Computed values

Crystal  Space group  Case  expt.  Theory  Remark  Result
(0 1 0)-oriented Al2GaInN4 surface  Cm  t_film = 8.1 Å  -  HSE06@PBE  -  electron affinity 3.70 eV
(0001)-oriented rhombohedral antimony surface  R-3m  t_film = 7.4 Å  Sb (R-3m): work function = 4.55 eV (polycrystal, preferred literature value)  PBE  -  work function 4.29 eV
Ta3SbN4O4  Cm  -  -  r²SCAN  doubtful  electron effective mass 0.97 electron masses
As5Ga2In4P  Cm  -  -  SevenNet-l3i5 (machine-learned potential)  -  volume 27.1 Å³ per atom
(1 0 0)-oriented baddeleyite titanium dioxide surface  -  t_film = 9.4 Å  TiO2 (rutile, P42/mnm): mean surface energy = 2.2 J/m² (surface enthalpy)  PET-MAD-S 1.6 (machine-learned potential)  -  surface energy 1.32 J/m²
LaO6Y3  P3m1  neutral point defect La_Y (site 3 of 3), 30-atom host supercell, chemical potentials taken from the elemental phases  -  r²SCAN  -  formation energy 0.45 eV
SnPb2GeSe4  P4/mmm  -  -  PBEsol  -  volume 26.4 Å³ per atom
(0 0 1)-oriented rock-salt titanium nitride surface  -  t_film = 12.6 Å  -  RPBE  doubtful: it includes the strain energy of another functional's geometry  surface energy 0.88 J/m²
AsGa4P3  P-4m2  point defect Zn_Ga (next to 2 As and 2 P), on 1 of 16 sublattice sites  -  PET-OMAD-S (machine-learned potential)  -  substitution energy 0.65 eV
CHfTi  R3m  -  -  PET-OMAD-S (machine-learned potential)  -  formation energy -0.68 eV per atom
cobalt aluminide  P-3m1  point defect Sn_Al (next to 9 Al and 3 Co), Sn doping level: 16.7%  -  PBEsol  -  density of states within about 0.4 eV of the Fermi level 0.897 states/eV per atom; spin polarisation near the Fermi level -52.98 %; net spin moment of the cell 8.822 μB; largest spin moment on one atom 1.838 μB
(0001)-oriented beta-germanium nitride surface  -  t_film = 6.2 Å  -  HSE06@PBE  -  calculated smallest direct gap 2.305 eV
B4Li3NaO8  P1  -  -  PBEsol  -  volume 10.4 Å³ per atom
Bi2GeTe4  -  point defect Ti_Bi (site 2 of 2) in a sheet, on 1 of 8 sublattice sites  -  MACE-MPA-0 (machine-learned potential)  -  substitution energy -0.72 eV
zinc-blende AlP  F-43m  (110) surface, 11.7 Å film  -  LDA  doubtful: it includes the strain energy of another functional's geometry  surface energy 1.11 J/m²
CsGaS2-mC16  C2/c  (001) surface, 5.5 Å film  -  PBE  -  ionization energy 4.97 eV
(0 1 0)-oriented Pb2Se2SnTe surface  Imm2  t_film = 6.2 Å  -  PBEsol  -  ionization energy 4.20 eV
zinc-blende GaAs  F-43m  (110) surface, 22.4 Å film  electron affinity = 4.07 eV (single crystal, (110) face, photoelectric threshold minus gap)  PBE  -  electron affinity 4.31 eV
stishovite (SiO2)  P42/mnm  N substituting for O, 12.5% N  -  PBE  -  lattice constant a 4.267 Å; lattice constant c 2.727 Å; mean distance from the doped site to its 3 nearest neighbours 1.830 Å; change in volume per atom 1.593 %
NaBi  P4/mmm  (110) surface, 7.2 Å film  -  PBE+D3  -  surface energy 0.55 J/m²
orthorhombic germanium selenide  -  two-dimensional structure, layer count 4  GeSe (Pnma): smallest direct gap = 1.52 eV (nanostructure, 4 layers, diffuse reflectance)  HSE06@PBE  -  calculated smallest direct gap 1.502 eV
CN4Si2  Aea2  neutral point defect N_C, 28-atom supercell  -  PBEsol  -  net spin moment of the cell 1 μB; largest spin moment on one atom 0.167 μB
AsLiSiZr  P4/nmm  -  -  PBEsol  -  lattice constant a 3.626 Å; lattice constant c 9.903 Å; density 5.130 g/cm³; mean distance to the nearest neighbour 2.602 Å; shortest distance between two atoms 2.540 Å
3R-niobium disulfide  R3m  two-dimensional structure, layer count 4  bulk NbS2 (2H, P63/mmc): band gap = 0 eV (a metal, no gap)  r²SCAN  -  calculated band gap 0.00 eV
Ge2Na6Zn  C2/m  -  -  PBEsol+D3(BJ)  doubtful: it includes the strain energy of another functional's geometry  formation energy -0.10 eV per atom
(1 0 0)-oriented GePt2Si surface  Pmn21  t_film = 5.5 Å  -  optB88-vdW  -  density of states within about 0.2 eV of the Fermi level 0.464 states/eV per atom
(1 0 0)-oriented Mg3NP surface  Pnma  t_film = 5.9 Å  -  PET-OMAD-S (machine-learned potential)  -  surface energy 1.05 J/m²
W2MoS5Se  Cm  sheet, 2 layers  -  LAK  doubtful  ionization energy 5.65 eV
A-type Y2O3  P-3m1  (0001) surface, 17.3 Å film  -  LDA  -  ionization energy 6.69 eV
Al  Fm-3m  -  band gap = 0 eV (a metal, no gap)  PBEsol  -  calculated band gap 0.00 eV
orthorhombic InS  Pnnm  Cd substituting for In, 12.5% Cd  -  PBE  -  calculated gap between filled and empty levels 0.000 eV
Fe2Co3  I4/mmm  -  -  PBE  -  volume 11.4 Å³ per atom